Relaxed structures from a DFT study of Al on Ta's site in SrBi2Ta2O9 (Cmc21)

They can include metastable forms and reference structures, such as a clean host or a free molecule. Learned potentials proposed many of the starting structures, and made any amorphous part.

A periodic cell (AlBi16O72Sr8Ta15, charge -2), relaxed in r2SCAN with forces of up to 0.11 eV/Å left:
112
Lattice="0 0 -11.1166 0 11.1055 -5.5583 12.5713 -2.7764 0" pbc="T T T"
O 10.449 8.416 -15.543
O 1.705 8.364 -15.415
O 6.3 8.409 -15.115
O 8.636 4.562 -14.106
O 0.001 6.688 -14.08
O 3.956 7.313 -14.104
Ta 10.486 4.192 -14.023
Ta 2.109 6.909 -14.025
Sr 0.054 9.772 -14.005
Bi 4.997 3.943 -13.504
Bi 7.535 6.745 -13.527
Bi 5.017 9.535 -13.528
O 10.453 2.684 -12.771
O 10.451 8.232 -12.768
O 2.112 5.5 -12.696
O 1.702 8.301 -12.654
O 1.691 2.748 -12.639
O 10.897 5.494 -12.624
O 6.286 2.688 -12.32
O 6.255 5.448 -12.337
O 6.296 8.225 -12.335
O 8.632 6.533 -11.355
O 3.958 9.361 -11.356
O 8.627 1.005 -11.328
O 12.569 1.641 -11.298
O 3.95 3.762 -11.313
O 12.561 7.183 -11.292
Ta 2.107 9.784 -11.34
Sr 0.043 1.386 -11.172
Ta 10.481 1.386 -11.245
Ta 2.087 4.109 -11.169
Sr 0.048 6.95 -11.219
Ta 10.476 6.929 -11.243
Bi 7.469 4.298 -10.767
Bi 7.536 -1.203 -10.732
Bi 5.01 7.127 -10.742
Bi 4.835 1.545 -10.547
O 10.452 2.87 -9.984
O 10.444 8.415 -9.984
O 2.105 0.08 -9.876
O 10.879 0.067 -9.855
O 2.11 5.605 -9.92
O 1.716 8.376 -9.875
O 1.717 2.792 -9.837
O 10.872 5.608 -9.843
O 6.25 5.647 -9.579
O 6.29 8.43 -9.553
O 6.25 0.077 -9.528
O 6.246 2.854 -9.533
O 8.653 -0.969 -8.558
O 3.885 1.791 -8.557
O 3.967 7.323 -8.556
O 12.565 -1.6 -8.515
Ta 10.526 -1.372 -8.461
Al 2.033 1.43 -8.467
Ta 10.477 4.181 -8.461
O 8.624 4.544 -8.523
O 0.001 6.699 -8.522
Ta 2.104 7.017 -8.465
Sr 0.043 9.729 -8.452
Sr 0.043 4.152 -8.442
Bi 7.551 1.178 -7.963
Bi 4.894 3.851 -7.957
Bi 7.507 6.707 -7.971
Bi 5.023 9.544 -7.943
O 2.073 0.009 -7.156
O 10.451 2.68 -7.21
O 10.459 8.231 -7.211
O 10.872 -0.055 -7.057
O 1.718 2.748 -7.11
O 2.116 5.528 -7.147
O 10.897 5.491 -7.065
O 1.721 8.321 -7.075
O 6.279 -0.114 -6.769
O 6.273 2.652 -6.768
O 6.241 5.436 -6.76
O 6.284 8.211 -6.772
O 8.626 1.001 -5.777
O 12.559 1.64 -5.751
O 3.955 3.758 -5.752
Ta 2.087 4.092 -5.759
O 8.639 6.533 -5.779
Sr 0.054 1.379 -5.725
Ta 10.481 1.383 -5.681
Sr 0.055 6.939 -5.667
Ta 10.483 6.931 -5.688
O 3.96 9.373 -5.75
O 0.006 9.975 -5.737
Ta 2.112 9.779 -5.596
Bi 7.547 -1.21 -5.168
Bi 5.012 1.542 -5.195
Bi 7.498 4.324 -5.216
Bi 5.025 7.102 -5.197
O 2.113 0.044 -4.356
O 10.454 2.868 -4.422
O 2.1 5.59 -4.379
O 10.889 0.056 -4.291
O 1.684 2.809 -4.303
O 10.897 5.613 -4.289
O 6.267 0.095 -3.994
O 6.276 2.861 -4
O 6.263 5.64 -4
O 8.641 -1.001 -3.01
O -0.001 1.138 -2.973
O 3.944 1.771 -2.997
Ta 10.489 -1.373 -2.906
Ta 2.089 1.402 -2.903
Sr 0.03 4.177 -2.887
Bi 7.512 1.228 -2.376
O 2.108 -0.029 -1.575
O 10.887 -0.062 -1.505
O 6.3 -0.143 -1.231

A periodic cell (AlBi16O72Sr8Ta15), relaxed in r2SCAN with forces of up to 0.36 eV/Å left:
112
Lattice="0 0 -11.1166 0 11.1055 -5.5583 12.5713 -2.7764 0" pbc="T T T"
O 10.475 8.391 -15.536
O 1.716 8.355 -15.402
O 6.316 8.428 -15.107
O 8.651 4.498 -14.166
O 0.019 6.696 -14.071
O 3.959 7.317 -14.076
Ta 10.51 4.16 -14.022
Sr 12.569 6.947 -13.995
Ta 2.1 6.949 -13.949
Bi 5 4.02 -13.546
Bi 7.552 6.76 -13.511
Bi 5.007 9.514 -13.523
O 10.476 2.667 -12.763
O 10.401 8.203 -12.772
O 2.108 5.467 -12.712
O 1.668 2.718 -12.634
O 10.879 5.472 -12.63
O 1.67 8.269 -12.61
O 6.289 2.675 -12.365
O 6.278 5.442 -12.335
O 6.307 8.237 -12.337
O 3.956 3.755 -11.409
O 3.94 9.344 -11.381
O 8.617 1.005 -11.324
O 0.012 4.377 -11.27
O 8.621 6.47 -11.307
O 12.531 7.178 -11.261
Ta 2.089 9.782 -11.314
Sr 0.001 1.371 -11.216
Ta 10.464 1.364 -11.235
Ta 2.101 4.069 -11.166
Sr 0.024 6.912 -11.196
Ta 10.476 6.919 -11.231
Bi 5.067 1.549 -10.953
Bi 7.556 -1.186 -10.731
Bi 7.517 4.366 -10.709
Bi 5.003 7.148 -10.741
O 10.46 2.848 -9.972
O 10.408 8.405 -9.984
O 10.863 0.036 -9.853
O 2.143 0.056 -9.894
O 2.14 5.566 -9.915
O 1.712 8.367 -9.87
O 1.759 2.719 -9.844
O 10.873 5.584 -9.838
O 6.241 0.126 -9.591
O 6.297 8.445 -9.569
O 6.156 2.829 -9.531
O 6.249 5.661 -9.534
O 8.613 -1.006 -8.606
Al 1.831 1.257 -8.558
O 3.973 7.351 -8.567
O 12.553 -1.6 -8.492
Ta 10.463 -1.393 -8.463
Sr 0.056 4.133 -8.472
Ta 10.482 4.165 -8.46
O 8.623 4.52 -8.534
O 0.023 6.67 -8.525
Ta 2.102 6.999 -8.472
Sr 0.038 9.72 -8.446
Bi 7.464 1.268 -8.036
Bi 7.545 6.788 -7.96
Bi 4.995 9.533 -7.97
Bi 4.968 4.086 -7.93
O 3.301 2.105 -7.741
O 1.969 -0.095 -7.21
O 10.508 2.673 -7.192
O 2.191 5.5 -7.16
O 10.464 8.235 -7.211
O 10.822 -0.09 -7.057
O 2.009 2.67 -7.144
O 10.899 5.481 -7.071
O 1.718 8.28 -7.065
O 6.245 -0.062 -6.806
O 6.228 2.691 -6.81
O 6.262 5.493 -6.764
O 6.299 8.254 -6.787
O 0.12 4.255 -5.892
O 8.637 6.55 -5.795
O 3.964 9.351 -5.781
O 8.619 1.059 -5.729
Ta 10.457 1.349 -5.7
Sr 0.061 1.393 -5.69
O 4.017 3.867 -5.692
Sr 0.032 6.914 -5.671
Ta 10.492 6.916 -5.694
O 0.015 9.957 -5.741
Ta 2.152 4.22 -5.637
Ta 2.109 9.737 -5.614
Bi 7.523 -1.185 -5.206
Bi 4.993 1.611 -5.209
Bi 7.553 4.35 -5.177
Bi 5.04 7.138 -5.184
O 2.128 0.07 -4.391
O 10.599 2.817 -4.425
O 2.095 5.628 -4.37
O 10.91 0.043 -4.307
O 1.752 2.817 -4.302
O 10.887 5.584 -4.307
O 6.261 0.113 -4.014
O 6.305 2.877 -3.996
O 6.293 5.663 -3.992
O 12.568 -1.641 -2.995
O 8.631 -0.972 -3.016
Ta 10.484 -1.377 -2.917
Ta 2.11 1.4 -2.887
O 3.96 1.779 -2.933
Sr 0.017 4.163 -2.856
Bi 7.543 1.208 -2.481
O 2.117 -0.071 -1.606
O 10.875 -0.067 -1.51
O 6.24 -0.036 -1.225

A periodic cell (AlBi16O72Sr8Ta15, charge +2), relaxed in r2SCAN with forces of up to 0.28 eV/Å left:
112
Lattice="0 0 -11.1166 0 11.1055 -5.5583 12.5713 -2.7764 0" pbc="T T T"
O 1.712 8.412 -15.419
O 10.635 8.386 -15.416
O 6.286 8.334 -15.094
O 0.026 6.711 -14.092
Sr 12.503 6.869 -14.071
Ta 10.459 4.158 -14.001
O 8.607 4.531 -14.036
Ta 2.086 6.962 -14.036
O 3.943 7.625 -14.047
Bi 5.2 9.443 -13.552
Bi 4.995 3.924 -13.523
Bi 7.561 6.638 -13.511
O 10.471 2.711 -12.684
O 1.741 2.758 -12.657
O 2.161 5.551 -12.69
O 1.624 8.328 -12.653
O 10.453 8.283 -12.715
O 10.876 5.517 -12.636
O 6.293 2.687 -12.318
O 6.242 5.43 -12.275
O 6.295 8.185 -12.292
O 3.782 9.893 -12.017
O 8.631 0.961 -11.286
Sr 0.043 1.381 -11.264
O 3.943 3.742 -11.253
O 0.006 4.397 -11.3
O 8.601 6.558 -11.338
Ta 1.956 9.749 -11.32
O 0.021 10.003 -11.289
Ta 10.477 1.346 -11.217
Ta 2.08 4.149 -11.194
Sr 0.017 6.912 -11.22
Ta 10.422 6.929 -11.238
Bi 7.396 -1.27 -10.863
Bi 7.49 4.191 -10.767
Bi 5.079 6.937 -10.675
Bi 4.799 1.58 -10.623
O 2.267 0.195 -10.009
O 10.474 2.797 -9.902
O 2.12 5.627 -9.919
O 10.875 5.591 -9.878
O 10.447 8.363 -9.921
O 1.914 8.456 -9.933
O 10.933 -0.043 -9.818
O 1.64 2.818 -9.849
O 5.994 -0.154 -9.475
O 6.285 2.782 -9.546
O 6.281 5.564 -9.542
O 6.276 8.38 -9.548
Al 2.205 1.611 -8.59
O 3.977 1.856 -8.577
O 0.045 6.796 -8.576
O 8.5 -1.082 -8.498
Ta 10.487 4.199 -8.463
O 8.633 4.54 -8.498
O 4.014 7.272 -8.493
Ta 10.283 -1.367 -8.438
Sr 0.042 4.23 -8.44
Ta 2.133 6.993 -8.418
Sr 0.025 9.73 -8.427
O 0.493 0.858 -8.086
Bi 4.94 3.86 -7.958
Bi 7.503 1.22 -7.911
Bi 7.569 6.689 -7.923
Bi 4.953 9.483 -7.921
O 1.712 0.182 -7.416
O 10.559 2.751 -7.155
O 1.839 2.857 -7.152
O 10.926 -0.07 -7.134
O 2.108 5.591 -7.108
O 10.884 5.552 -7.077
O 10.514 8.3 -7.129
O 1.738 8.352 -7.119
O 6.267 -0.181 -6.8
O 6.315 2.663 -6.743
O 6.257 5.472 -6.71
O 6.296 8.228 -6.724
O 8.649 1.035 -5.916
O 8.641 6.654 -5.753
O 3.968 9.304 -5.807
Ta 10.506 1.393 -5.69
Sr 0.036 1.453 -5.671
O 4.016 3.815 -5.724
Ta 2.143 4.106 -5.74
O 0.007 4.397 -5.716
Ta 10.494 6.937 -5.673
Sr 0.062 6.952 -5.69
O 0.046 9.967 -5.719
Ta 2.133 9.807 -5.611
Bi 5.011 7.015 -5.258
Bi 7.483 4.283 -5.189
Bi 7.55 -1.285 -5.084
Bi 4.972 1.523 -5.15
O 2.17 0.137 -4.502
O 10.428 2.798 -4.352
O 2.208 5.665 -4.365
O 10.836 0.026 -4.321
O 1.726 2.854 -4.302
O 10.835 5.547 -4.316
O 6.269 0.085 -4.011
O 6.29 2.837 -3.98
O 6.228 5.594 -3.955
O 8.615 -1.055 -2.98
O 0.023 1.162 -2.99
O 3.975 1.766 -3.021
Ta 10.48 -1.373 -2.901
Ta 2.101 1.411 -2.92
Sr 0.021 4.174 -2.898
Bi 7.496 1.221 -2.384
O 2.126 -0.06 -1.667
O 10.881 -0.035 -1.523
O 6.24 -0.127 -1.231

A periodic cell (AlBi16O72Sr8Ta15, charge +4), relaxed in r2SCAN with forces of up to 0.49 eV/Å left:
112
Lattice="0 0 -11.1166 0 11.1055 -5.5583 12.5713 -2.7764 0" pbc="T T T"
O 10.445 8.379 -15.514
O 1.668 8.358 -15.441
O 6.329 8.37 -15.065
O 8.642 4.49 -14.11
O 0.073 6.686 -14.098
Sr 12.52 6.981 -14.061
O 3.954 7.686 -14.062
Ta 10.506 4.167 -14.029
Ta 2.051 7.023 -13.951
Bi 4.995 4.006 -13.542
Bi 7.62 6.636 -13.484
Bi 5.239 9.396 -13.499
O 10.52 2.703 -12.732
O 1.672 2.751 -12.668
O 2.175 5.543 -12.706
O 10.917 5.509 -12.661
O 10.469 8.254 -12.746
O 1.609 8.343 -12.644
O 6.261 2.664 -12.337
O 6.277 5.409 -12.287
O 6.387 8.157 -12.277
O 3.925 9.577 -11.81
O 3.95 3.698 -11.428
Sr 12.543 -1.384 -11.262
O 8.582 1.018 -11.277
O 0.047 4.365 -11.251
O 8.635 6.439 -11.321
Ta 2.043 9.828 -11.339
Ta 10.427 1.37 -11.241
Ta 2.079 4.108 -11.19
Sr 0.026 6.916 -11.202
Ta 10.458 6.918 -11.244
O 0.016 9.993 -11.238
Bi 4.95 1.569 -10.973
Bi 7.482 -1.201 -10.737
Bi 7.51 4.248 -10.696
Bi 5.047 6.999 -10.667
O 10.481 2.836 -9.954
O 10.397 8.392 -9.974
O 10.835 0.033 -9.874
O 2.171 0.051 -9.899
O 1.802 2.723 -9.854
O 2.196 5.581 -9.932
O 10.902 5.595 -9.867
O 1.873 8.405 -9.932
O 6.158 2.721 -9.531
O 6.213 5.545 -9.509
O 6.291 8.387 -9.538
O 5.98 -0.109 -9.42
O 12.538 -1.532 -8.57
O 8.573 -1.004 -8.587
Al 1.773 1.269 -8.638
O 0.071 6.724 -8.582
Ta 10.419 -1.368 -8.48
Sr 0.014 4.173 -8.476
Ta 10.486 4.187 -8.477
O 8.626 4.515 -8.54
Ta 2.118 7.001 -8.483
O 4.018 7.318 -8.509
Sr 0.044 9.729 -8.457
Bi 7.441 1.196 -7.981
Bi 5.02 4.027 -7.865
Bi 7.59 6.749 -7.9
Bi 4.957 9.465 -7.91
O 3.225 2.117 -7.709
O 1.818 0.044 -7.225
O 2.033 2.704 -7.183
O 10.583 2.726 -7.173
O 2.209 5.496 -7.181
O 10.484 8.271 -7.194
O 10.831 -0.034 -7.091
O 10.904 5.517 -7.105
O 1.723 8.3 -7.102
O 6.227 -0.167 -6.784
O 6.249 2.632 -6.769
O 6.247 5.465 -6.748
O 6.319 8.236 -6.71
O 8.587 1.108 -5.822
O 4.041 3.84 -5.764
O 0.178 4.29 -5.837
O 8.63 6.536 -5.83
O 3.951 9.288 -5.798
Sr 0.009 1.445 -5.692
Ta 10.418 1.37 -5.719
Sr 0.005 6.928 -5.711
Ta 10.492 6.926 -5.703
O 0.009 9.972 -5.74
Ta 2.173 4.283 -5.602
Ta 2.099 9.732 -5.629
Bi 5.008 7.095 -5.196
Bi 7.547 -1.278 -5.082
Bi 4.976 1.571 -5.117
Bi 7.542 4.299 -5.147
O 2.217 0.09 -4.418
O 10.577 2.816 -4.402
O 2.291 5.688 -4.353
O 10.851 0.049 -4.334
O 1.821 2.831 -4.332
O 10.87 5.57 -4.325
O 6.251 0.085 -3.982
O 6.309 2.848 -3.952
O 6.274 5.627 -3.97
O 8.6 -1.015 -2.991
O 0.013 1.168 -3.037
Ta 10.473 -1.373 -2.925
Ta 2.099 1.411 -2.892
Sr 12.559 1.379 -2.889
O 3.977 1.8 -2.919
Bi 7.516 1.202 -2.436
O 2.119 -0.053 -1.613
O 10.853 -0.032 -1.537
O 6.201 -0.027 -1.148

A periodic cell (AlBi16O72Sr8Ta15, charge +4, atomic moments summing to 1.7 μB), relaxed in r2SCAN with forces of up to 0.27 eV/Å left:
112
Lattice="0 0 -11.1166 0 11.1055 -5.5583 12.5713 -2.7764 0" pbc="T T T"
O 10.518 8.385 -15.464
O 1.65 8.442 -15.4
O 6.322 8.324 -15.043
O 0.067 6.713 -14.059
O 3.937 7.693 -14.098
Ta 10.447 4.194 -13.995
O 8.601 4.542 -14.032
Ta 2.067 6.976 -14.028
Sr 12.515 6.996 -14.047
Bi 4.981 3.915 -13.512
Bi 7.531 6.653 -13.523
Bi 5.183 9.438 -13.528
O 2.237 5.53 -12.759
O 10.469 2.746 -12.694
O 10.512 8.299 -12.695
O 1.723 2.735 -12.626
O 10.896 5.56 -12.632
O 1.693 8.323 -12.609
O 6.259 2.662 -12.273
O 6.274 8.171 -12.261
O 6.235 5.442 -12.245
O 3.807 9.929 -11.978
O 0.023 4.441 -11.359
O 0.204 10.121 -11.431
O 8.595 1.01 -11.274
O 3.938 3.71 -11.298
Ta 2.052 4.147 -11.261
O 8.594 6.596 -11.262
Sr 12.565 -1.372 -11.221
Ta 10.442 1.374 -11.227
Sr 12.554 4.139 -11.236
Ta 10.393 6.938 -11.246
Ta 2.041 9.658 -11.196
Bi 7.451 -1.258 -10.743
Bi 4.841 1.671 -10.694
Bi 7.508 4.197 -10.715
Bi 5.079 6.898 -10.694
O 2.174 5.692 -10.029
O 10.907 0.044 -9.856
O 2.209 0.153 -9.949
O 10.481 2.833 -9.924
O 10.948 5.628 -9.892
O 10.537 8.375 -9.93
O 1.638 2.94 -9.834
O 1.875 8.441 -9.822
O 6.283 2.77 -9.51
O 6.228 5.517 -9.505
O 6.279 8.33 -9.526
O 5.961 -0.165 -9.398
O 2.445 -0.04 -8.596
O 3.817 2.073 -8.563
O 8.652 4.56 -8.562
O 0.046 6.744 -8.588
O 8.649 -1.009 -8.527
O 0.135 1.194 -8.484
Al 1.942 1.831 -8.484
Ta 10.502 4.207 -8.467
Ta 2.134 6.836 -8.471
Ta 10.491 -1.348 -8.447
Sr 12.51 1.436 -8.412
Sr 12.53 6.978 -8.429
O 3.974 7.247 -8.424
Bi 7.562 1.12 -7.874
Bi 5.016 3.857 -7.862
Bi 7.561 6.697 -7.912
Bi 5.016 9.463 -7.907
O 2.07 5.44 -7.197
O 10.87 0.009 -7.071
O 10.535 2.775 -7.137
O 10.904 5.55 -7.081
O 1.658 8.248 -7.101
O 10.501 8.281 -7.144
O 1.709 2.719 -6.979
O 6.282 -0.21 -6.748
O 6.316 2.605 -6.703
O 6.25 5.4 -6.73
O 6.313 8.192 -6.684
O 8.605 1.072 -5.837
O 3.982 3.835 -5.819
O 8.62 6.581 -5.782
O 3.934 9.242 -5.774
Ta 2.067 9.548 -5.794
Ta 10.457 1.399 -5.663
Ta 2.095 4.116 -5.662
Sr 12.53 4.128 -5.653
Ta 10.46 6.935 -5.667
O 0.039 10.001 -5.718
Sr 12.536 -1.31 -5.639
O 0.015 4.409 -5.649
Bi 5.002 7.039 -5.196
Bi 7.541 -1.342 -5.084
Bi 4.999 1.446 -5.101
Bi 7.502 4.225 -5.136
O 2.231 0.149 -4.479
O 2.238 5.726 -4.426
O 10.805 0.05 -4.287
O 10.45 2.856 -4.347
O 10.862 5.582 -4.292
O 1.772 2.888 -4.214
O 6.253 0.015 -3.963
O 6.251 5.589 -3.956
O 6.289 2.807 -3.942
O 8.596 -1.106 -2.968
O 0.043 1.173 -2.976
Ta 10.456 -1.375 -2.885
Ta 2.104 1.391 -2.892
Sr 12.547 1.393 -2.881
O 3.978 1.767 -2.948
Bi 7.484 1.186 -2.337
O 2.14 -0.046 -1.551
O 10.849 -0.028 -1.516
O 6.234 -0.135 -1.156

A periodic cell (AlBi16O72Sr8Ta15, charge -1, atomic moments summing to 0.9 μB), relaxed in r2SCAN with forces of up to 0.11 eV/Å left:
112
Lattice="0 0 -11.1166 0 11.1055 -5.5583 12.5713 -2.7764 0" pbc="T T T"
O 10.449 8.414 -15.545
O 1.707 8.367 -15.418
O 6.291 8.418 -15.107
O 8.632 4.549 -14.126
O 0.002 6.691 -14.09
O 3.957 7.322 -14.112
Ta 10.494 4.187 -14.025
Ta 2.103 6.914 -14.026
Sr 0.045 9.767 -14.009
Bi 4.994 3.952 -13.5
Bi 7.532 6.754 -13.519
Bi 5.019 9.527 -13.516
O 10.461 2.682 -12.774
O 10.453 8.231 -12.77
O 2.115 5.501 -12.701
O 1.703 8.304 -12.659
O 1.698 2.75 -12.642
O 10.888 5.493 -12.628
O 6.276 2.669 -12.308
O 6.263 5.441 -12.337
O 6.292 8.216 -12.331
O 3.958 9.349 -11.358
O 8.626 1.002 -11.334
O 3.957 3.755 -11.324
O 0.005 4.409 -11.291
O 8.628 6.533 -11.345
O 12.565 7.188 -11.303
Ta 2.106 9.787 -11.339
Sr 0.039 1.39 -11.182
Ta 10.481 1.386 -11.247
Ta 2.091 4.115 -11.172
Sr 0.047 6.949 -11.221
Ta 10.478 6.931 -11.242
Bi 7.494 4.321 -10.755
Bi 7.527 -1.211 -10.729
Bi 4.929 1.571 -10.672
Bi 4.995 7.128 -10.741
O 10.452 2.87 -9.987
O 10.446 8.418 -9.986
O 2.123 0.09 -9.867
O 10.871 0.064 -9.857
O 2.121 5.611 -9.928
O 1.715 8.382 -9.88
O 1.726 2.794 -9.837
O 10.879 5.612 -9.848
O 6.221 5.62 -9.558
O 6.292 8.411 -9.551
O 6.247 0.093 -9.528
O 6.257 2.856 -9.525
O 8.626 4.556 -8.55
O 3.966 7.33 -8.559
O 12.566 -1.599 -8.517
Ta 10.52 -1.375 -8.464
O 8.643 -0.981 -8.55
Al 1.978 1.432 -8.469
O 3.857 1.85 -8.535
Sr 0.036 4.161 -8.453
Ta 10.48 4.182 -8.464
O 0 6.705 -8.53
Ta 2.098 7.024 -8.467
Sr 0.043 9.734 -8.451
Bi 7.589 1.145 -7.953
Bi 7.508 6.719 -7.982
Bi 4.998 3.858 -7.908
Bi 5.01 9.52 -7.936
O 2.09 0.019 -7.161
O 10.449 2.683 -7.211
O 2.109 5.536 -7.156
O 10.466 8.234 -7.214
O 10.873 -0.052 -7.064
O 1.718 2.756 -7.118
O 10.895 5.495 -7.069
O 1.725 8.329 -7.079
O 6.285 -0.123 -6.763
O 6.303 2.619 -6.751
O 6.234 5.397 -6.796
O 6.283 8.197 -6.766
O 8.631 0.986 -5.776
O 3.975 3.793 -5.819
Ta 2.083 4.106 -5.769
O 0.001 4.412 -5.756
O 8.629 6.531 -5.797
Sr 0.054 1.382 -5.719
Ta 10.483 1.381 -5.684
Sr 0.054 6.946 -5.674
Ta 10.477 6.93 -5.693
O 3.96 9.366 -5.747
O 0.009 9.976 -5.732
Ta 2.11 9.785 -5.593
Bi 7.549 -1.236 -5.168
Bi 5.032 1.514 -5.16
Bi 7.53 4.316 -5.16
Bi 4.998 7.118 -5.167
O 2.124 0.047 -4.358
O 10.457 2.867 -4.428
O 2.112 5.594 -4.386
O 10.894 0.058 -4.294
O 1.722 2.815 -4.314
O 10.888 5.612 -4.295
O 6.275 0.078 -3.988
O 6.288 2.856 -3.982
O 6.265 5.646 -4.009
O 8.64 -0.997 -3.003
O 0.009 1.149 -2.982
O 3.959 1.766 -2.984
Ta 10.493 -1.37 -2.907
Ta 2.098 1.405 -2.902
Sr 0.038 4.175 -2.89
Bi 7.528 1.205 -2.373
O 2.113 -0.024 -1.572
O 10.89 -0.06 -1.508
O 6.28 -0.132 -1.214

A periodic cell (AlBi16O72Sr8Ta15, charge +1, atomic moments summing to 0.9 μB), relaxed in r2SCAN with forces of up to 0.72 eV/Å left:
112
Lattice="0 0 -11.1166 0 11.1055 -5.5583 12.5713 -2.7764 0" pbc="T T T"
O 10.465 8.382 -15.528
O 1.708 8.346 -15.407
O 6.313 8.426 -15.103
O 8.648 4.484 -14.168
O 0.018 6.699 -14.072
O 3.955 7.327 -14.075
Ta 10.51 4.154 -14.021
Sr 12.544 6.931 -14.004
Ta 2.097 6.965 -13.935
Bi 5 4.029 -13.53
Bi 7.539 6.775 -13.511
Bi 5.008 9.528 -13.53
O 10.488 2.671 -12.751
O 10.405 8.211 -12.761
O 2.101 5.473 -12.704
O 1.674 2.721 -12.642
O 10.87 5.474 -12.632
O 1.665 8.289 -12.616
O 6.292 2.678 -12.352
O 6.272 5.453 -12.325
O 6.301 8.245 -12.335
O 3.951 3.753 -11.409
O 3.929 9.353 -11.392
O 8.609 1.008 -11.321
O 0.018 4.354 -11.253
O 8.613 6.482 -11.296
O 12.539 7.183 -11.282
Ta 2.082 9.784 -11.302
Sr 12.552 -1.405 -11.24
Ta 10.452 1.359 -11.237
Ta 2.097 4.067 -11.165
Sr 0.018 6.903 -11.201
Ta 10.465 6.914 -11.233
Bi 5.069 1.543 -10.952
Bi 7.546 -1.193 -10.731
Bi 7.53 4.365 -10.721
Bi 4.998 7.146 -10.736
O 10.471 2.834 -9.961
O 10.424 8.399 -9.979
O 2.133 0.038 -9.905
O 10.846 0.024 -9.857
O 2.143 5.563 -9.923
O 1.716 8.366 -9.879
O 1.774 2.701 -9.824
O 10.882 5.582 -9.846
O 6.243 0.123 -9.586
O 6.295 8.438 -9.568
O 6.189 2.83 -9.531
O 6.239 5.638 -9.52
O 8.594 -1.019 -8.599
Al 1.755 1.211 -8.615
O 3.966 7.349 -8.566
O 12.536 -1.604 -8.503
Ta 10.437 -1.395 -8.467
Sr 0.007 4.151 -8.483
Ta 10.477 4.169 -8.463
O 8.626 4.526 -8.545
O 0.026 6.675 -8.534
Ta 2.093 6.987 -8.48
Sr 0.03 9.722 -8.447
Bi 7.458 1.264 -8.039
Bi 7.561 6.815 -7.959
Bi 4.985 9.524 -7.96
Bi 5.051 4.127 -7.93
O 3.231 2.096 -7.73
O 1.971 -0.049 -7.213
O 2.037 2.632 -7.177
O 10.517 2.681 -7.183
O 2.187 5.461 -7.187
O 10.469 8.243 -7.204
O 10.814 -0.082 -7.067
O 10.898 5.486 -7.078
O 1.711 8.263 -7.068
O 6.243 -0.059 -6.799
O 6.24 2.69 -6.808
O 6.274 5.505 -6.775
O 6.304 8.259 -6.781
O 0.148 4.242 -5.898
O 8.63 6.551 -5.809
O 3.956 9.333 -5.789
O 8.614 1.064 -5.72
Ta 10.441 1.348 -5.702
Sr 0.012 1.387 -5.672
O 4.011 3.86 -5.737
Sr 0.014 6.91 -5.676
Ta 10.485 6.915 -5.696
O 0.01 9.952 -5.742
Ta 2.157 4.253 -5.61
Ta 2.102 9.716 -5.625
Bi 7.516 -1.196 -5.213
Bi 5.019 1.609 -5.185
Bi 5.031 7.143 -5.175
Bi 7.572 4.348 -5.147
O 2.122 0.067 -4.391
O 10.603 2.809 -4.419
O 2.11 5.637 -4.359
O 10.904 0.041 -4.311
O 1.77 2.8 -4.338
O 10.874 5.577 -4.313
O 6.263 0.112 -4.011
O 6.317 2.873 -3.979
O 6.294 5.664 -3.989
O 8.624 -0.979 -3.014
O 0 1.146 -2.993
Ta 10.476 -1.376 -2.917
Ta 2.111 1.394 -2.887
O 3.962 1.777 -2.938
Sr 0.009 4.158 -2.858
Bi 7.555 1.207 -2.479
O 2.114 -0.08 -1.615
O 10.867 -0.06 -1.517
O 6.232 -0.025 -1.219
